At the LDA (VWN) level, 1T-ZrTe2 (space group P-3m1) (+1% uniaxial strain along [11-20]) shows an electronic density of states near the Fermi level (within about 0.2 eV) of 0.318 states/eV per atom and a mean magnitude of the group velocity on the Fermi surface of 4.282 10⁵ m/s.

At the PET-MAD-S 1.6 (machine-learned potential) level, hexagonal V4InSnC2 (space group P-6m2, no. 187) (remark: without LO-TO splitting) shows a maximum zone-center phonon frequency (no LO-TO splitting) of 643 cm⁻¹.

At the DFT-r2SCAN level, orthorhombic RuPtCuAl3 (space group Amm2, no. 38) shows a λ of 0.575 and an electron MFP at room temperature of 4.035 nm.

At the DFT-PBEsol level, orthorhombic AlSn3Cu2 (space group Fmm2, no. 42) ([010] axis strained by -3.6%, remaining dimensions unchanged) shows a frequency of the lowest Γ-point optical mode (negative values denote imaginary frequencies) of 81.31 cm⁻¹.

At the PBEsol+D3(BJ) level, hexagonal RbZnAs (space group P-6m2, no. 187) shows a ΔEf of -0.4 eV/atom.

At the DFT-PBEsol level, monoclinic In2ZrF6 (space group C2/m, no. 12) (remark: doubtful) shows an average electron effective mass of 2.52 m_0.

According to BLYP, tetragonal NbMoN (space group P4/nmm, no. 129) (+1% equibiaxial strain in (001)) has an electronic density of states near the Fermi level (within about 0.2 eV) of 0.363 states/eV per atom, an energy relative to the unstrained structure of 4.682 meV/atom and a half-trace of the in-plane stress tensor (compression negative) of 5.264 GPa.

At the DFT-PBEsol level, orthorhombic Sc2HfN2 (space group Immm, no. 71) shows a calculated band gap of 0.0 eV.

According to DFT-r2SCAN, tetragonal CoCuSn2 (space group I-4m2, no. 119) has an electronic density of states near the Fermi level (within about 0.2 eV) of 0.400 states/eV per atom, a mean magnitude of the group velocity on the Fermi surface of 6.204 10⁵ m/s, a near-EF spin polarization of -7.93 % and a largest local spin magnetic moment μ_spin of 1.571 μ_B.

According to vdW-DF3-opt1, cubic ordered Mg0.75Hg0.25O (space group P-43m, no. 215) has a cell volume per atom of 13 Å³ per atom.

At the r2SCAN+rVV10 level, hexagonal TiWS2Te2 (space group P-6m2, no. 187) (uniaxial [11-20] strain of +2%) shows a magnetic moment of 0.0 μB per atom.

According to DFT-r2SCAN, CaZrO3 (space group R-3) has a cell volume per atom of 14 Å³ per atom. As measured, CaZrO3 (Pm-3m) has a volume of 12.99 Å³/atom (diffraction).

According to DFT-r2SCAN, cubic Ni2P (space group Fm-3m, no. 225) has an electronic density of states near the Fermi level (within about 0.2 eV) of 0.788 states/eV per atom, a mean magnitude of the group velocity on the Fermi surface of 4.638 10⁵ m/s, a direction-averaged Drude plasma frequency of 6.811 eV and a mean ρ0 × λ over crystal directions of 5.786 10⁻¹⁶ Ω m².

At the DFT-r2SCAN level, cubic LiTiRhPb (space group F-43m, no. 216) (P = 5 GPa) shows a cell parameter a of 6.280 Å, a crystal density of 9.785 g/cm³, a mean NN distance of 2.719 Å, a minimum first-shell distance around Li of 2.719 Å, a distance from Li to its farthest first-shell neighbor of 2.719 Å and a relative volume change of -3.548 %.

At the HSEsol level, monoclinic LiCu2VS3Se (space group Cm, no. 8) shows a cell volume per atom of 22 Å³ per atom.

According to rev-vdW-DF2, monoclinic ordered PtSe1.5S0.5 (space group P2/m, no. 10) has a ΔEf of -0.4 eV/atom.

At the DFT-HSE06 level, trigonal NaInSe2 (space group P-3m1, no. 164) (-2% equibiaxial strain in (0001)) shows a calculated band gap of 2.0 eV.

According to r2SCAN-L, orthorhombic Cu2Si (space group Immm, no. 71) has an electronic density of states near the Fermi level (within about 0.2 eV) of 0.270 states/eV per atom and a mean magnitude of the group velocity on the Fermi surface of 8.470 10⁵ m/s.

At the DFT (LDA) level, cubic TiPdNiAl (space group F-43m, no. 216) shows a frequency of the lowest Γ-point optical mode (negative values denote imaginary frequencies) of 85.95 cm⁻¹.

At the DFT-HSE06 level, ZrGeO4 (space group Cmmm) shows a calculated smallest valence-to-conduction band gap at the same k-point of 3.079 eV.

According to HSE06+BSE, tetragonal Sn3HfO8 (space group P-4m2, no. 115) (P = 2.5 GPa) has a n at 589 nm including e–h interaction of 1.955.

According to DFT (LDA), tetragonal ordered Ba0.5Ca0.5WO4 (space group I-4, no. 82) (remark: doubtful: it includes the strain energy of another functional's geometry) has an alloy formation enthalpy from the I41/a parent compounds CaWO4 and BaWO4 of 35.57 meV/atom.

According to mBJ, tetragonal ordered LiCl0.5I0.5 (space group I-42d, no. 122) (+3% equibiaxial strain in (001), other strain components zero) has a calculated smallest valence-to-conduction band gap at the same k-point of 6.218 eV.

According to DFT (LDA), rhombohedral KN3 (space group R-3m, no. 166) has an average electron effective mass of 1.10 m_0.